Calculated properties

## HfCoB2 (I-4m2)
SevenNet-l3i5 (machine-learned potential) results
remark: doubtful: it relaxed to a cell whose proportions differ from the given one's by over 8%
compression modulus: 243 GPa

## LiBa2ReO6 (Fm-3m), with the lattice vectors of LiSr2ReO6
DFT (PBEsol) results
compression modulus: 149 GPa

## In2BP3 (P3m1)
DFT (PBEsol) results
compression modulus: 78 GPa

## TaOS (Cmmm)
MACE-MPA-0 (machine-learned potential) results
compression modulus: 165 GPa

## Ge7Si5 (Cm)
Tersoff (force field) results
compression modulus: 84 GPa

## LuGa2AlO6 (Cm)
SevenNet-l3i5 (machine-learned potential) results
compression modulus: 140 GPa

## L12 MnPt3 (Pm-3m)
DFT (PBE) results
remark: doubtful
compression modulus: 218 GPa

## SnSi2 (P3m1)
GFN1-xTB (tight binding) results
compression modulus: 67 GPa

## GeSn3O8 (P-4m2)
rigid-ion Morse (force field) results
compression modulus: 182 GPa

## YGa3N4 (Pm-3m)
DFT (PBE) results
compression modulus: 165 GPa

## wurtzite MgSe
DFT (r2SCAN) results
compression modulus: 50 GPa
lab value: MgSe (Fm-3m): bulk modulus = 62.8 GPa (powder, energy-dispersive X-ray diffraction under pressure)

## PbMgO2 (P4/nmm)
MACE-MPA-0 (machine-learned potential) results
remark: doubtful: it relaxed to a cell whose proportions differ from the given one's by over 8%
compression modulus: 24 GPa